{"compound": "potassium sodium chloride K2Na3Cl5", "space_group": "I4/mmm", "system": "(100) surface plane, 4.2 Å film", "method": "r2SCAN0+D4", "ionization potential (IP) [eV]": 7.83}
{"compound": "Sn2SeTe", "space_group": "R-3m", "system": "(11-20) surface plane, 8.6 Å film", "method": "DFT (PBEsol)", "avg. NN distance r_NN [Å]": 2.822, "slab thickness between the outermost nuclei [Å]": 6.638, "minimum interatomic distance [Å]": 2.770}
{"compound": "tantalum oxide Ta2O5", "space_group": "Cmmm", "system": "neutral O vacancy (VO) (site 1 of 3), 28-atom cell", "method": "DFT (PBEsol)", "remark": "doubtful: the moment doesn't fit the electron count, so bands are partly filled on this k-mesh", "cell spin magnetic moment [Bohr magnetons]": 1.189, "largest local magnetic moment (spin contribution) [Bohr magnetons]": 0.257}
{"compound": "In2NAs", "space_group": "R3m", "system": "(11-20) surface, 3.9 Å film", "method": "PW91", "electron affinity χ [eV]": 3.88}
{"compound": "Fe2P-type Ni2P", "method": "PET-OMat-S (machine-learned potential)", "E_f [eV/atom]": -0.51, "experimental value": "formation enthalpy = -44 kcal/mol, or -0.636 eV/atom (298 K)"}
{"compound": "Fe4B3", "space_group": "C2/c", "system": "(001) surface, 7.5 Å film", "method": "DFT (r2SCAN)", "remark": "doubtful: it includes the strain energy of another functional's geometry", "surface energy γ [J m⁻²]": 3.34}
{"compound": "β-NaFeO2-type ZnGeN2", "method": "DFT (PBEsol)", "cell volume per atom [Å3/atom]": 11.4, "experimental value": "volume = 11.40 Å³/atom (diffraction)"}
{"compound": "CaKCO3F", "space_group": "P-6m2", "system": "(11-20) surface plane, 10.3 Å film", "method": "r2SCAN+D3(BJ)-ATM", "ionization potential (IP) [eV]": 6.02}